First-principles data

GGA-PBEsol gives ordered Cd0.25Hg0.75Te (I-42m) (P = 2 GPa) a cell volume per atom of 33.0 Å3/atom. r2SCAN+D3(BJ)-ATM gives ordered Si0.5Ge0.5Cl2 (Pmn21) a cell volume per atom of 28.7 Å3/atom. GGA-PBEsol predicts that MgZnO2 (Cmmm) (+0.5% biaxial strain in the (001) plane) has a cell volume per atom of 12.4 Å3/atom. r2SCAN meta-GGA predicts that IO6PbSc (P312) has a cell volume per atom of 14.7 Å3/atom. SevenNet-0 (machine-learned potential) gives Ba5MgS6 (C2/m) a cell volume per atom of 31.0 Å3/atom. r2SCAN meta-GGA predicts that Ra3SrTe4 (Cmmm) has a cell volume per atom of 45.4 Å3/atom. BEEF-vdW gives Ga3B2As5 (Imm2) a cell volume per atom of 19.6 Å3/atom. GGA-PBEsol predicts that Cd2La2NSb2 (I4/mmm) has a cell volume per atom of 24.9 Å3/atom. GGA-PBEsol gives Au7Zn (Fm-3m) a cell volume per atom of 16.7 Å3/atom. r2SCAN meta-GGA predicts that TeTi3 (Cmcm) has a cell volume per atom of 18.5 Å3/atom. GGA-PBEsol predicts that AgCsKSb (Ama2) has a cell volume per atom of 37.1 Å3/atom. DFT-LDA predicts that C2Sr-II has a cell volume per atom of 18.0 Å3/atom. In experiments on it, the volume is 19.25 Å³/atom (diffraction).